First-principles data

Task: estimate the r2SCAN+rVV10 result for Ti3Ta3Ru4Cu2 (space group P-3m1) (+1.2% biaxial strain in the (0001) plane) (remark: doubtful: the average over energy may be far from the value at the Fermi level itself, and can even change the other way).
Answer: density of states within about 0.4 eV of the Fermi energy 0.524 states/eV per atom

Task: estimate the DFT-r2SCAN result for VO2 (space group I4/mmm) (-1% biaxial strain in the (100) plane).
Answer: density of states within about 0.4 eV of the Fermi energy 0.314 states/eV per atom, spin polarisation in the vicinity of the Fermi level 97.49 %, largest on-site spin moment 1.047 μ_B, strain energy 0.464 meV atom⁻¹ and mean biaxial stress (tension positive) -0.298 GPa

Task: estimate the DFT (LDA) result for CrTi4NbN6 (space group P-3m1, trigonal).
Answer: density of states within about 0.4 eV of the Fermi energy 0.454 states/eV per atom, spin polarisation in the vicinity of the Fermi level 6.56 % and largest on-site spin moment 1.897 μ_B

Q: What does DFT-PBEsol give for PtSn3P2 (space group P1, triclinic) ((001)-plane biaxial strain: -2.4%, cell clamped out of plane)?
A: The density of states within about 0.4 eV of the Fermi energy is 0.149 states/eV per atom, the strain energy is 18.28 meV atom⁻¹ and the mean biaxial stress (tension positive) is -5.766 GPa.

Task: estimate the PBE+D3(BJ) result for AgCuAs2S2 (space group Pmn21, orthorhombic) ((010)-plane biaxial strain: -1%).
Answer: density of states within about 0.4 eV of the Fermi energy 0.086 states/eV per atom

Q: What does PBE+D3(BJ) give for SnP2 (space group Pa-3, cubic)?
A: The density of states within about 0.4 eV of the Fermi energy is 0.230 states/eV per atom.

In the lab, CuFeCr4S8 (F-43m) shows an ordered moment of 3.06 μB (powder, for Fe, neutron diffraction).
Q: What does DFT-PBE give for CuFeCr4S8 (space group F-43m, cubic) (remark: not the ground state)?
A: The density of states within about 0.4 eV of the Fermi energy is 0.531 states/eV per atom, the spin polarisation in the vicinity of the Fermi level is 9.40 % and the largest on-site spin moment is 2.967 μ_B.

Q: What does r2SCAN+D3(BJ) give for pyrite copper disulphide (input structure: Pa-3)?
A: The density of states within about 0.4 eV of the Fermi energy is 0.458 states/eV per atom.

Q: What does DFT-PBEsol give for Li4Fe3CoO8 (space group R-3m, rhombohedral) (under uniaxial strain of +0.5% in the [0001] direction) (remark: doubtful)?
A: The density of states within about 0.4 eV of the Fermi energy is 0.487 states/eV per atom.

Q: What does LAK give for Pt2Pd2GeSi3 (space group Pm, monoclinic) (under uniaxial strain of +3% in the [001] direction)?
A: The density of states within about 0.4 eV of the Fermi energy is 0.263 states/eV per atom.

Task: estimate the DFT (LDA) result for LiZr4N4Cl4 (space group R-3m, rhombohedral) ((0001)-plane biaxial strain: -1.5%) (remark: doubtful).
Answer: density of states within about 0.4 eV of the Fermi energy 0.165 states/eV per atom

Task: estimate the DFT (LDA) result for TiNb7N8 (space group P2/m, monoclinic).
Answer: density of states within about 0.4 eV of the Fermi energy 0.409 states/eV per atom

Experimentally, WFeB (Pnma) has an ordered moment of 0.8 μB (for Fe, 8 K, neutron powder diffraction).
Q: What does DFT-r2SCAN give for WFeB (space group Fmmm, orthorhombic)?
A: The density of states within about 0.4 eV of the Fermi energy is 0.433 states/eV per atom and the largest on-site spin moment is 2.589 μ_B.

Task: estimate the DFT (LDA) result for Co3NiSi8 (space group R-3m, rhombohedral).
Answer: density of states within about 0.4 eV of the Fermi energy 0.259 states/eV per atom

In experiments on MgNd (Pm-3m), the ordered moment is 2.56 μB (for Nd, give or take 0.1, at 1.6 K, by neutron diffraction, on a powder).
Task: estimate the DFT-r2SCAN result for MgNd (space group P4/mmm, tetragonal) ((001)-plane biaxial strain: -2%).
Answer: density of states within about 0.4 eV of the Fermi energy 2.457 states/eV per atom, largest on-site spin moment 3.247 μ_B, strain energy 94.35 meV atom⁻¹ and mean biaxial stress (tension positive) -1.075 GPa

Task: estimate the DFT-PBEsol result for MoW2S9 (space group Cmmm).
Answer: density of states within about 0.4 eV of the Fermi energy 0.585 states/eV per atom

Q: What does DFT-PBEsol give for Ti2Ni (space group Fd-3m, cubic) (under uniaxial strain of -2.4% in the [001] direction)?
A: The density of states within about 0.4 eV of the Fermi energy is 1.457 states/eV per atom, the strain energy is 3.129 meV atom⁻¹ and the uniaxial stress (tension positive) is -2.567 GPa.

Q: What does DFT (LDA) give for Ag7CuNi4Sn4 (space group Pm, monoclinic) ((010)-plane biaxial strain: -1%)?
A: The density of states within about 0.4 eV of the Fermi energy is 0.449 states/eV per atom.

Q: What does optB88-vdW give for ordered Hf0.375Zr0.625N (space group P3m1, trigonal)?
A: The density of states within about 0.4 eV of the Fermi energy is 0.263 states/eV per atom.

Task: estimate the DFT-PBEsol result for Pb11Bi (space group Pmm2, orthorhombic) (under uniaxial strain of +0.8% in the [001] direction) (remark: doubtful).
Answer: density of states within about 0.4 eV of the Fermi energy 0.466 states/eV per atom

Task: estimate the DFT-PBE result for NbSi3C4 (space group P3m1) (remark: doubtful: the average over energy may be far from the value at the Fermi level itself, and can even change the other way).
Answer: density of states within about 0.4 eV of the Fermi energy 0.196 states/eV per atom

Q: What does DFT-PBE give for Rb4FeSbCl12 (space group P4/mmm) (-3% biaxial strain in the (001) plane)?
A: The density of states within about 0.4 eV of the Fermi energy is 0.203 states/eV per atom, the spin polarisation in the vicinity of the Fermi level is 28.73 %, the largest on-site spin moment is 3.847 μ_B, the strain energy is 3.561 meV atom⁻¹ and the mean biaxial stress (tension positive) is -0.541 GPa.

Task: estimate the DFT-r2SCAN result for RuMoSi4 (space group Cmme, orthorhombic).
Answer: density of states within about 0.4 eV of the Fermi energy 0.157 states/eV per atom

Task: estimate the DFT-PBEsol result for Ir2Co3AgAl6 (space group P-3m1, trigonal).
Answer: density of states within about 0.4 eV of the Fermi energy 0.447 states/eV per atom

Task: estimate the r2SCAN+D4 result for Sb (space group Pm-3m) (started as R-3m).
Answer: density of states within about 0.4 eV of the Fermi energy 0.455 states/eV per atom

Task: estimate the rSCAN result for ordered W0.75Mo0.25B2 (space group P3m1, trigonal) (under uniaxial strain of +1.6% in the [0001] direction).
Answer: density of states within about 0.4 eV of the Fermi energy 0.287 states/eV per atom

Task: estimate the DFT-PBE result for ordered Sn1.5Ge1.5As4 (space group R-3m, rhombohedral) (2 GPa).
Answer: density of states within about 0.4 eV of the Fermi energy 0.564 states/eV per atom

Q: What does DFT-PBEsol give for In2Hf2O5Se2 (space group I4/mmm, tetragonal) (4 GPa)?
A: The density of states within about 0.4 eV of the Fermi energy is 0.259 states/eV per atom.

Q: What does DFT-PBEsol give for BaSrNiAsO6 (space group I-4m2, tetragonal) (remark: doubtful)?
A: The density of states within about 0.4 eV of the Fermi energy is 0.439 states/eV per atom.

Task: estimate the DFT (LDA) result for Na4Fe4PAs3 (space group Pmm2, orthorhombic).
Answer: density of states within about 0.4 eV of the Fermi energy 0.536 states/eV per atom

Task: estimate the DFT-PBEsol result for Li3Ni4NbO8 (space group C2/m, monoclinic) (spin polarization neglected).
Answer: density of states within about 0.4 eV of the Fermi energy 0.419 states/eV per atom

Task: estimate the DFT (LDA) result for Ta2MoCo9 (space group R3m, rhombohedral) ((0001)-plane biaxial strain: -1.6%).
Answer: density of states within about 0.4 eV of the Fermi energy 0.942 states/eV per atom, strain energy 11.62 meV atom⁻¹ and mean biaxial stress (tension positive) -10.89 GPa